First-principles data

r²SCAN gives BiTaO4 in P-1 a volume of 13.6 Å3/atom. When BiTaO4 (Pnna) is measured, the volume is 13.72 Å³/atom (diffraction).
r²SCAN gives IrPS in Pca2_1, #29 a volume of 15.2 Å3/atom.